First-principles data

r²SCAN predicts that TiNbB₂ (#38) has a mean atomic volume of 11.0 A^3/atom.
Meep, on r²SCAN predicts that ZrRuRhAl (F-43m) (remark: a lower bound) has an extinction ratio of the wire grid at 365 nm of 67.6 dB.
Boltzmann equation in PET-MAD, on a structure that the potential relaxed and DFT didn't gives CuPdO₂ (#131) (temperature: 300) an average lattice thermal conductivity at room temperature from the Boltzmann transport equation with a machine-learned potential of 30.50 W/mK, a lattice contribution to the thermal conductivity at room temperature, maximum over all directions (Boltzmann transport, machine-learnt potential) of 33.15 W/mK, a min. principal κL (300 K, BTE, MLIP) of 29.18 W/mK, a ratio of maximum to minimum directional lattice thermal conductivity at room temperature from the Boltzmann transport equation with a machine learning interatomic potential of 1.14, an average lattice thermal conductivity without isotope scattering at room temperature from the Boltzmann transport equation with a machine-learned interatomic potential of 31.60 W/mK and a mean relative phonon linewidth at room temperature (BTE, machine-learning potential) of 1.06 %.
r²SCAN+rVV10 gives Rb₂Tl₂HgMn₅Te₈ (#18) a formation enthalpy of -0.65 eV/atom.
Boltzmann equation in the hybrid HSE06, with Ag's mass set to 197 predicts that Cs₂AgNiO₄ (#38) (temperature: 300, mass of: Ag, mass: 197.0) (remark: without scattering by spins) has an average lattice thermal conductivity at room temperature from the Boltzmann transport equation (HSE06, mass of one element changed) of 2.11 W/mK, a largest principal value of the HSE06 BTE lattice thermal conductivity tensor at room temperature after mass substitution on one element of 4.93 W/mK, a smallest principal value of the HSE06 BTE lattice thermal conductivity tensor at room temperature with the mass of one element artificially altered of 0.56 W/mK, a κph along the most conductive direction divided by κph along the least conductive at room temperature (Peierls–Boltzmann equation, HSE06, one element's mass artificially changed) of 8.76, an average isotopically pure lattice thermal conductivity at room temperature (BTE, HSE06, atomic mass of one element changed) of 2.15 W/mK and a HSE06 phonon BTE thermal conductivity in the a direction at room temperature with a modified mass for one atomic species of 0.83 W/mK.
r²SCAN, from the optical spectrum gives Th₂P₃S (#51) (wavelength: 633, thickness: 10) an ωp,intra of 4.09 eV.
r²SCAN gives SrGe2 (I41/amd) a mean atomic volume of 25.4 A^3/atom. In the lab, SrGe2 (P-3m1) shows a volume of 25.11 Å³/atom (diffraction).
r²SCAN predicts that MnZn₃ (#62) has a bulk modulus B0 of 90 GPa.
at 0 K, the Pockels tensor predicts that Rb2PrSbSe4 (P21/m) has a largest component of the clamped Pockels tensor of 0.00 pm/V, a best-direction ratio of clamped n³r to the dielectric constant along the field of 0.00 pm/V and a max. n³r^S of 0.00 pm/V.
AMSET without the carriers' screening of phonons (r²SCAN's bands fitted to HSE06's, with spin-orbit coupling) gives In₂S₃ (#151) (temperature: 300, bands: hse06, carriers: electrons, doping: 19) a μn at room temperature from AMSET of 24 cm² V⁻¹ s⁻¹, an electron drift mobility along the second-best axis at room temperature from AMSET of 27 cm² V⁻¹ s⁻¹, a polar optical phonon (POP) fraction of intrinsic electron scattering at room temperature of 100 %, a polar optical phonon scattering rate of electrons in the pure crystal at room temperature of 117.9 per ps, a μn from AMSET at room temperature and 10¹⁹ electrons/cm³ of 20 cm² V⁻¹ s⁻¹ and an electrical conductivity at an electron concentration of 10¹⁹ cm⁻³ and 300 K (AMSET) of 33 S/cm. Experiment gives In2S3 (β, I41/amd) an electron mobility of 17.6 cm²/(V s) (298 K, n-type, highest reported value).
PBE0 predicts that Sr₂Ta₂O₇ (#227) has a theoretical minimum direct band gap of 3.87 eV, a theoretical band gap in the presence of spin-orbit coupling of 3.82 eV, a density ρ of 7.18 g/cm^3 and a formation energy with respect to competing phases of 59 meV atom⁻¹. In experiments on Sr2Ta2O7 (Cmcm), the band gap is 4.5 eV and the band gap is 4.6 eV.
r²SCAN+rVV10 predicts that Ta5BiO (P4/mmm) has a mean atomic volume of 17.2 A^3/atom.
HSE06 predicts that LiSm3SiSe3S4 (P63) (remark: 4f moments left out) has a net spin moment of 0.00 μB per atom.
r²SCAN, for the best-conducting or the mean polarisation gives NaLi₂Ga (#225) (remark: above a zero of ε1 at 2.30 eV that is too damped to count) a lowest plasmon excitation energy (polarization-averaged or polarized along the best-conducting direction) of 10.45 eV.
r²SCAN gives Cs₃CuGeTe₄ (#19) a density ρ of 4.66 g/cm^3, a formation energy with respect to competing phases of 44 meV atom⁻¹ and a cohesion energy of 2.87 eV/atom.
AMSET without the carriers' screening of phonons (r²SCAN's bands fitted to HSE06's, with spin-orbit coupling) predicts that NaAlSb₄ (#62) (temperature: 600, bands: hse06, carriers: electrons, doping: 19) has an n-type Seebeck coefficient S (10¹⁹ cm⁻³, 600 K, AMSET) of -352 μV K⁻¹, an AMSET-calculated power factor (PF) at 600 K, maximised over electron concentration of 26.2 μW/(cm K²), a maximum n-type power factor along the best axis at 600 K (AMSET) of 41.7 μW/(cm K²), an n-type power factor anisotropy at 600 K (AMSET, best-axis peak over worst-axis value at the same doping) of 4.6 and a maximum figure of merit zT under electron doping at 600 K using an assumed lattice thermal conductivity of 0.74.
HSE06 predicts that Cu₂ZnGaSi₂P₃S₃ (#3) (remark: or more) has a HSE06 electron effective mass along the heaviest direction of 50 m_0.
r²SCAN gives Co₄Al₂O₉ (#165) a net spin moment of 0.00 μB per atom.
Boltzmann equation in r²SCAN+U gives Mg₄MnO₅ (#166) (remark: without scattering by spins) a r2SCAN+U Boltzmann-transport phonon thermal conductivity anisotropy factor (highest/lowest direction) at room temperature of 1.86, a lattice thermal conductivity along the least conductive direction at room temperature (BTE, r2SCAN+U) of 9.02 W/mK, an orientation-averaged phonon thermal conductivity at room temperature from r²SCAN+U Boltzmann transport calculations of 14.18 W/mK and a κl,avg at room temperature and grain size d = 20 nm from r²SCAN+U of 8.1 W/mK.
r²SCAN predicts that Na₂Pt₃P (#166) has a formation enthalpy of -0.58 eV/atom.
r²SCAN+rVV10 gives In₄SeS₃ (#6) a theoretical energy band gap of 1.30 eV.
Boltzmann equation in the hybrid HSE06 predicts that FeAl₃O₆ (#146) (temperature: 300) (remark: without scattering by spins) has a HSE06 lattice thermal conductivity κ_lat at room temperature, averaged over x, y and z of 18.0 W/mK, a lattice thermal conductivity along the least conductive direction at room temperature (BTE, HSE06) of 17.83 W/mK and a max-to-min anisotropy ratio of the phonon thermal conductivity at room temperature from HSE06 BTE calculations of 1.02.
r²SCAN gives Bi₈SiF₆ (#1) a modulus of elasticity in shear of 5 GPa and a Young's modulus of 14 GPa.
r²SCAN gives the (101̄3) surface of DyGaSn (#194) a surface energy of 0.57 J/m².
r²SCAN gives ZrNbCN (#123) a formation enthalpy of -1.24 eV/atom.
r²SCAN predicts that ScH₃ (#167) has a mean atomic volume of 11.4 A^3/atom.
AMSET without the carriers' screening of phonons (r²SCAN's bands fitted to HSE06's, with spin-orbit coupling) gives MgAs₄ (#92) (temperature: 300, bands: hse06, carriers: holes, doping: 19) an AMSET-predicted Seebeck coefficient α at nh = 10¹⁹ cm⁻³ and T = 300 K of 384 μV K⁻¹, a peak thermoelectric power factor (PF) for holes calculated with AMSET at room temperature of 19.4 μW/(cm K²), a p-type PF_max (AMSET, best axis, 300 K) of 20.9 μW/(cm K²), a p-type power factor anisotropy at room temperature (AMSET, best-axis peak over worst-axis value at the same doping) of 1.3 and a ZT_max (p-type, T = 300 K, κph assumed) of 0.35.
r²SCAN+rVV10, from the Fermi surface predicts that BaIn₂Bi (#63) has a mean intraband plasma frequency of 4.56 eV.
HSE06 gives BeSiO₃ (#72) a theoretical minimum direct band gap of 7.70 eV, a density ρ of 2.66 g/cm^3 and a formation energy with respect to competing phases of 24 meV atom⁻¹.
r²SCAN+rVV10 gives Ca₂Sn₂Te₃Se (#99) a mean atomic volume of 30.7 A^3/atom.
r²SCAN, calibrated gives Sn(BF₄)₂ (#87) a δIS(¹¹⁹Sn) of 4.88 mm/s.
HSE06 gives TiPtSi (#216) a theoretical energy band gap of 1.68 eV.